At the MACE-MPA-0 (machine-learned potential) level, ordered Cd$_{0.5}$Hg$_{0.5}$S$_{0.75}$Te$_{0.25}$ (P3m1) shows an enthalpy of formation of -0.32 eV per atom.
At the rigid-ion Morse (force field) level, CaCoO2 (P4/mmm) (+1.6% uniaxial strain along [100], other dimensions held) shows a strain energy E$_s$ of 2.482 meV atom⁻¹ and a uniaxial stress (+ tensile, − compressive) of 3.955 GPa.
At the PBEsol level, LaMn$_2$Ge$_2$ (I4/mmm) (alternating spin-up and spin-down (110) planes) shows a density of 7.427 g cm⁻³ and a nearest-neighbor distance averaged over all atoms of 2.567 angstrom.
At the WC level, a sheet of PbO shows a frequency of the lowest Γ-point optical mode (negative values denote imaginary frequencies) of 80.06 cm⁻¹.
At the PBE level, RhAuSn2 (P-3m1) shows a bulk modulus K of 103 GPa.
At the PET-OMat-S (machine-learned potential) level, FeSi (P2$_1$3) (at the lattice parameters of OsSi) (remark: without LO-TO splitting) shows a maximum zone-center phonon frequency (no LO-TO splitting) of 334 cm⁻¹. When unstrained FeSi (cubic B20, P213) is measured, the highest zone-centre phonon is 436 cm⁻¹ (Raman scattering).
According to LAK, CuAlCr$_2$Se$_6$ (R3) has a DOS within ~0.2 eV of E$_F$ of 0.437 states/eV per atom, an electron spin polarization in an energy window around E$_F$ of 48.02 % and a max. atomic spin moment m$_s$ of 2.990 Bohr magnetons.
At the PBE level, NiAuMg2 (P4/mmm) shows a unit-cell parameter a of 4.422 angstrom, a lattice parameter c of 3.314 angstrom, a density of 7.796 g cm⁻³, a nearest-neighbor distance averaged over all atoms of 2.763 angstrom, a shortest bond length from Mg to its first coordination sphere of 2.763 angstrom and a maximum first-shell bond length around magnesium of 3.314 angstrom.
According to LDA, rutile (TiO$_2$) has a frequency of the lowest Γ-point optical mode (negative values denote imaginary frequencies) of 110.5 cm⁻¹, an average high-frequency dielectric constant of 8.029 and a directionally averaged long-wavelength refractive index of 2.833. In the lab, TiO2 (P42/mnm) shows an electronic permittivity of 7.37 (rutile, weighted mean over directions) and a refractive index of 2.6 (rutile, single crystal, at 1000 nm).
At the HSE06 level, GeTi$_2$O$_6$ (C2) shows a calculated band-gap energy of 5.56 eV.
At the PBEsol level, ScZnAlO4 (R3m) (-2.4% biaxial strain in the (0001) plane) shows a strain perpendicular to the (0001) plane of 2.041 %.
According to PBEsol, ordered YIn$_{0.5}$Ga$_{0.5}$O$_3$ (P-6m2) (+1% strain applied along the [11-20] axis) has a hole eff. mass (directional harmonic avg.) of 1.131 mₑ, a strain energy E$_s$ of 0.613 meV atom⁻¹ and a uniaxial stress (+ tensile, − compressive) of 1.496 GPa.